DFT results

With GGA-PBEsol, we obtain for Pb<sub>3</sub>Si<sub>13</sub> in #160 (uniaxial strain ε = +3% along [0001]) a cell volume per atom of 23.3 A^3/atom.
Calculations on BaAg<sub>2</sub>GeS<sub>3</sub>Se in #4 with GGA-PBEsol yield a cell volume per atom of 23.8 A^3/atom.
Calculations on Ge<sub>3</sub>Si<sub>6</sub>C in #160 (ε<sub>biax</sub> = +1% in the (0001) plane) with r²SCAN yield a cell volume per atom of 19.2 A^3/atom.
With SevenNet-l3i5 (machine-learned potential), we obtain for Ti<sub>6</sub>W<sub>5</sub>Al in #71 a cell volume per atom of 16.0 A^3/atom.
Calculations on FeRh<sub>2</sub>In in #123 (33% unlike-species pairs, P4/mmm ordering) with GGA-PBEsol yield a cell volume per atom of 14.6 A^3/atom.
With SevenNet-l3i5 (machine-learned potential), we obtain for CuAgBiF<sub>8</sub> in #8 (uniaxial strain ε = -1.5% along [100]) a cell volume per atom of 15.4 A^3/atom.
Calculations on Lu<sub>2</sub>S<sub>2</sub>Te in #71 with GGA-PBEsol yield a cell volume per atom of 27.2 A^3/atom.
Calculations on Fe<sub>7</sub>Co<sub>9</sub> in #139 with r²SCAN yield a cell volume per atom of 11.0 A^3/atom.
Calculations on La4Ni6Pt2SiGe7 in I-42m with GGA-PBEsol yield a cell volume per atom of 17.0 A^3/atom.
Calculations on ordered Mg<sub>0.5</sub>Cd<sub>0.5</sub>Se in #115 with HSE yield a cell volume per atom of 27.6 A^3/atom.
Calculations on TaC<sub>2</sub> in #191 with LDA yield a cell volume per atom of 8.7 A^3/atom.
With PET-OMat-S (machine-learned potential), we obtain for TiCoNiAl in #131 a cell volume per atom of 12.7 A^3/atom.
Calculations on BaMg<sub>2</sub>AgSi in #107 (ε<sub>biax</sub> = +2% in the (001) plane) with r²SCAN yield a cell volume per atom of 25.7 A^3/atom.
With PET-MAD-S 1.6 (machine-learned potential), we obtain for NbAu<sub>6</sub>Ag in #12 (uniaxial strain ε = -1.2% along [001]) a cell volume per atom of 17.6 A^3/atom.
Calculations on MnGaAl<sub>3</sub> in #74 with PET-OMat-S (machine-learned potential) yield a cell volume per atom of 15.6 A^3/atom.
Calculations on Ba<sub>4</sub>NiAgO<sub>8</sub> in #65 (uniaxial strain ε = +1% along [100]) with PET-OMat-S (machine-learned potential) yield a cell volume per atom of 16.3 A^3/atom.
Calculations on iron trihydride in #221 with MACE-MPA-0 (machine-learned potential) yield a cell volume per atom of 4.5 A^3/atom.
Experimentally, V3Pt (Pm-3n) has a volume of 13.89 Å³/atom (diffraction). Calculations on A15 V<sub>3</sub>Pt with r²SCAN yield a cell volume per atom of 13.7 A^3/atom.
In the lab, C10F8 (P21/c) at ambient pressure shows a volume of 11.76 Å³/atom (100 K, diffraction). Calculations on perfluoronaphthalene (C<sub>10</sub>F<sub>8</sub>) (at a pressure of 0.5 GPa) with HSE06+D3(BJ) yield a cell volume per atom of 12.1 A^3/atom.
Measurements on LaTiO3 (Pm-3m) find a volume of 12.05 Å³/atom (diffraction). With r²SCAN, we obtain for LaTiO3 in Imma a cell volume per atom of 12.2 A^3/atom.
Calculations on Hf<sub>2</sub>MoPt in #123 with optB88-vdW yield a cell volume per atom of 18.2 A^3/atom.
With GGA-PBEsol, we obtain for InCuO in #11 (at a pressure of 1.5 GPa) a cell volume per atom of 16.1 A^3/atom.
Calculations on BeCdSnO<sub>4</sub> in #112 with HSE yield a cell volume per atom of 13.5 A^3/atom.
With GGA-PBEsol, we obtain for TiCo<sub>2</sub>Si<sub>6</sub> in #164 (ε<sub>biax</sub> = -3% in the (11-20) plane) a cell volume per atom of 13.4 A^3/atom.